First-principles data

## cubic LiZrPdIn (F-43m, cubic), point defect Pb(In), 1-in-8 replacement
DFT-r2SCAN results
theoretical width of the largest electronic gap close to E_F: 0.687 eV
theoretical electronic gap between occupied and empty levels: 0.000 eV

## monoclinic Ge8SSe3Te4 (Pm, monoclinic), neutral point defect V(Ge) (site 5 of 8), 32-atom supercell
DFT-HSE06 results
theoretical width of the largest electronic gap close to E_F: 0.829 eV
theoretical electronic gap between occupied and empty levels: 0.000 eV

## orthorhombic SrBi2S4 (Cmcm, orthorhombic), point defect As(S) (next to 4 Bi), with 6.25% arsenic
DFT-HSE06 results
theoretical width of the largest electronic gap close to E_F: 0.828 eV
theoretical electronic gap between occupied and empty levels: 0.828 eV
net magnetic moment of the simulation cell (spin only): 1 μ_B
largest single-site spin moment (m_max): 0.595 μ_B

## trigonal SrCa2O3 (P-3m1, trigonal), point defect Se(O) (next to 3 Ca and 3 Sr), 1-in-12 replacement
DD-PBE0 results
theoretical width of the largest electronic gap close to E_F: 5.036 eV
theoretical electronic gap between occupied and empty levels: 5.036 eV

## pyrite-type MgO2, point defect Nb(Mg), 1-in-8 replacement
RS-DDH results
theoretical width of the largest electronic gap close to E_F: 4.894 eV
theoretical electronic gap between occupied and empty levels: 4.894 eV
net magnetic moment of the simulation cell (spin only): 3 μ_B
largest single-site spin moment (m_max): 0.704 μ_B
lab value: MgO2 (Pa-3): optical gap = 4.41 eV (nanostructure, UV-Vis absorption)

## orthorhombic Mg2Zn5Te7 (Imm2, orthorhombic), neutral point defect V(Zn) (site 2 of 3), 28-atom supercell
DSH results
remark: doubtful: the moment doesn't fit the electron count, so bands are partly filled on this k-mesh
theoretical width of the largest electronic gap close to E_F: 2.011 eV
theoretical electronic gap between occupied and empty levels: 0.000 eV
net magnetic moment of the simulation cell (spin only): 1.5 μ_B
largest single-site spin moment (m_max): 0.279 μ_B

## tetragonal Ag6SiSO8 (I41/amd, tetragonal), point defect Zr(Ag) (5-fold site), 1-in-12 replacement
DFT (LDA) results
theoretical width of the largest electronic gap close to E_F: 0.575 eV
theoretical electronic gap between occupied and empty levels: 0.000 eV

## Li4Ca2MgSi2N6 (C2/m)
GW (G0W0 from HSE06) results
theoretical width of the largest electronic gap close to E_F: 5.156 eV
theoretical electronic gap between occupied and empty levels: 5.156 eV

## Zn2SiO4 (I-42d), Te substituting for Zn, 1 in 8
DD-RSH-CAM results
remark: doubtful
theoretical width of the largest electronic gap close to E_F: 4.127 eV
lab value: undoped Zn2SiO4 (willemite, R-3): band gap = 5.4 eV

## pseudolyonsite (Cu3V2O8), point defect Bi(Cu) (site 1 of 2), 1-in-6 replacement
PBE0-1/3 results
remark: not the ground state; doubtful
theoretical width of the largest electronic gap close to E_F: 2.832 eV
lab value: Cu3V2O8 (phase not stated): band gap = 2.0 eV (n-type, approximate)

## Cs4RbCuO2Se (P4/mmm), F substituting for O, 1 in 8
DFT-r2SCAN results
theoretical width of the largest electronic gap close to E_F: 0.754 eV
theoretical electronic gap between occupied and empty levels: 0.000 eV

## tetragonal AgHg2GaSe4 (I-42m, tetragonal), point defect Bi(Hg), 1-in-8 replacement
N12 results
theoretical width of the largest electronic gap close to E_F: 0.319 eV
theoretical electronic gap between occupied and empty levels: 0.000 eV

## α-rubidium azide (I4/mcm), K on the Rb site, 1 in 8
DD-RSH-CAM results
theoretical width of the largest electronic gap close to E_F: 7.779 eV
theoretical electronic gap between occupied and empty levels: 7.779 eV

## cubic KBaCoH6 (F-43m, cubic), point defect Ag(K), 1-in-8 replacement
DFT-HSE06 results
theoretical width of the largest electronic gap close to E_F: 4.086 eV
theoretical electronic gap between occupied and empty levels: 4.086 eV

## tetragonal Rb2NiBr4Cl2 (I4/mmm, tetragonal), neutral point defect Ni(i), 36-atom supercell
DFT-HSE06 results
remark: doubtful: the moment doesn't fit the electron count, so bands are partly filled on this k-mesh
theoretical width of the largest electronic gap close to E_F: 0.394 eV
theoretical electronic gap between occupied and empty levels: 0.000 eV
net magnetic moment of the simulation cell (spin only): 0.500 μ_B
largest single-site spin moment (m_max): 1.445 μ_B

## orthorhombic AlVO4 (Pnc2, orthorhombic)
DD-RSH-CAM results
theoretical width of the largest electronic gap close to E_F: 4.416 eV
theoretical electronic gap between occupied and empty levels: 4.416 eV